optB88-vdW gives B1 SSr (remark: without LO-TO splitting) a highest phonon wavenumber at q = 0 (without LO–TO splitting) of 186 cm-1. In experiments on it, the zone-centre TO phonon is 185 cm⁻¹.
HSEsol gives B2 NiAl (Pm-3m) an elastic tensor component C33 of 250 GPa, an elastic tensor component C44 of 129 GPa and an elastic tensor component C66 of 129 GPa. As measured, NiAl (Pm-3m) has a C44 of 116.8 GPa (single crystal).
optB86b-vdW gives rock-salt INa a formation energy per atom of -1.32 eV per atom. In experiments on it, the formation enthalpy is -288 kJ/mol (298.16 K).
vdW-DF-cx predicts that famatinite-type Cu3SbSe4 has a formation energy per atom of -0.13 eV per atom. As measured, it has a formation enthalpy of -178.6 kJ/mol (298 K, EMF).
LAK gives Cs2CuNbSe4 (Fddd) a lattice parameter along the a axis of 5.877 angstrom, a cell length b of 14.841 angstrom and a lattice parameter c of 25.747 angstrom. Experimentally, Cs2CuNbSe4 (Fddd) has a = 5.804, b = 14.486, c = 25.418 Å (293 K, diffraction, on the paper's own axes).
r²SCANh predicts that Ba3Cr2O8 (R-3m) has a spin moment of chromium of 0.76 Bohr magnetons.
r2SCAN predicts that hexagonal close-packed Tc has an elastic tensor component C33 of 572 GPa and an elastic tensor component C66 of 127 GPa.
LC-ωPBE predicts that H3O6RbSe2 (P2_12_12_1) (on the r2SCAN structure) has a calculated energy band gap of 11.16 eV. In the lab, it shows an optical gap of 4.84 eV (single crystal, 293 K, optical absorption edge).
LAK gives Mo3Ni2O8 (P6_3mc) a spin moment of nickel of 1.69 Bohr magnetons. When Mo3Ni2O8 (P63mc) is measured, the ordered moment is 1.47 μB (hexagonal, polar honeycomb M2Mo3O8 type, single crystal, for Ni, 2 K, single-crystal neutron diffraction).
HSEsol gives B4O7Pb (Pmn2_1) an atomic volume of 8.4 Å³ per atom. Experimentally, it has a volume of 8.58 Å³/atom (293 K, diffraction).
r²SCAN+D4 predicts that NiWO4 (P2/c) has a formation energy per atom of -2.02 eV per atom. Measurements on NiWO4 (P2/c) find a formation enthalpy of -270.9 kcal/mol (298 K).
B3LYP predicts that La4FeSb2Se10 (Pbcm) has a calculated energy band gap of 2.27 eV.
BEEF-vdW gives zircon-type GdO4V an atomic volume of 14.3 Å³ per atom. Measurements on GdO4V (I41/amd) find a volume of 13.86 Å³/atom (293 K, diffraction).
PBE+D3 predicts that AlHO2 (Pmn2_1) has a lattice parameter along the a axis of 2.845 angstrom, a cell length b of 4.226 angstrom and a lattice parameter c of 4.730 angstrom. Experimentally, it has a = 2.83 Å (single crystal, 295 K, single-crystal X-ray diffraction, on the paper's own axes).
PBE gives BaFe2Se3 (Pnma) a formation energy per atom of -0.87 eV per atom.
PBE0 predicts that pyrite FeS2 (Pa-3) (on the r2SCAN structure) has a calculated energy band gap of 2.96 eV.
PBE0 predicts that β-GeS2 (P21/c) (on the r2SCAN+rVV10 structure) (remark: it relaxed far from the starting structure) has a calculated energy band gap of 4.19 eV. In the lab, GeS2 (amorphous) shows an optical gap of 3.2 eV (298 K, approximate).
LAK predicts that BFe2O12P3 (P6_3/m) has a formation energy per atom of -2.30 eV per atom.
vdW-DF3-opt2 gives KV2O4(IO3)3 (Ima2) a formation energy per atom of -1.34 eV per atom.
revPBE+D3 gives cubic Lu2O3 a K0 of 151 GPa. Experiment gives Lu2O3 (Ia-3) a bulk modulus of 139.74 GPa (Mn2O3 type, polycrystal, 293 K, adiabatic, 96% dense, resonance).
MS2 gives FeGe2 (I4/mcm) a lattice parameter along the a axis of 5.838 angstrom and a lattice parameter c of 4.839 angstrom. As measured, FeGe2 (I4/mcm) has a = 5.909, c = 4.955 Å (CuAl2 type, neutron diffraction).
RPA gives Ga3Rh (P4_2/mnm) (on the r2SCAN structure) a formation energy per atom of -0.44 eV per atom. When Ga3Rh (P42/mnm) is measured, the formation enthalpy is -179.6 kJ/mol (powder, high-temperature direct synthesis calorimetry).
PBE0 predicts that B3Ba6S12Sb (P2_1/c) has a lattice parameter along the a axis of 12.996 angstrom, a cell length b of 21.172 angstrom, a lattice parameter c of 8.515 angstrom and a lattice parameter β of 102.11 °.
vdW-DF-cx gives MnSn2 (I4/mcm) an atomic volume of 19.0 Å³ per atom. In the lab, MnSn2 (I4/mcm) shows a volume of 20.13 Å³/atom (diffraction).